crystal & symmetry & measured & functional & remark & net magnetic moment μ [μB per atom] \\
\hline
CaPtIn2 & Cmcm & - & r²SCAN & - & 0.0 \\
La2AuZn2Si & P-6m2 & - & r²SCAN & - & 0.0 \\
Ni9Se2S6 & I4/mmm & - & GGA-PBE & - & 0.0 \\
ThFeNi2Pt2 & Cmmm & - & GGA-PBE & - & 0.6 \\
Cu2Cd3Se4 & P-42m & - & r2SCAN+rVV10 & - & 0.0 \\
Ca5Cu2O4Cl6 & I4/mmm & - & r2SCAN+rVV10 & - & 0.0 \\
LiBeAlF6 & P312 & - & r2SCANh & - & 0.0 \\
Na4NiOF4 & P4/nmm & - & r2SCAN+U & - & 0.0 \\
sodium ferrite (NaFeO2) & Fd-3m & NaFeO2 (R-3m): saturation moment per atom = 1.25 μB (in a saturating field, pulsed-field magnetization to 25 T) & r²SCAN & - & 0.0 \\
CaPbBr4 & C2/m & - & r2SCAN+rVV10 & - & 0.0 \\
CrWO4 & I41md & - & r²SCAN & the magnetic order is undecided & 0.7 \\
tantalum triselenide (TaSe3) & P21/m & - & r2SCAN+rVV10 & - & 0.0 \\
Cs2Te3 & Cmc21 & - & r²SCAN & - & 0.0 \\
Bi2Ge2SbTe5 & R-3m & - & r2SCAN+D4 & - & 0.0 \\
RbAuF6 & P42/mcm & - & r²SCAN & - & 0.0 \\
LuZrBi & I4/mmm & - & r²SCAN & - & 0.0 \\
BeCr2S4 & Imma & - & r²SCAN & the magnetic order is undecided & 0.0 \\
LiScS2 & I41/amd & - & r2SCANh & - & 0.0 \\
Ba2ThO4 & Pbam & - & r²SCAN & - & 0.0 \\
RbHBrF & Ima2 & - & r²SCAN & - & 0.0 \\
cesium copper tribromide (CsCuBr3) & I4/mcm & - & r2SCAN+rVV10 & - & 0.0 \\
ScTaBe2B2 & P-3m1 & - & r²SCAN & - & 0.0 \\
Cr2O2(CO3) & C2/c & - & r²SCAN & - & 0.0 \\
defect chalcopyrite HgAl2Se4 & - & - & HSEsol & - & 0.0 \\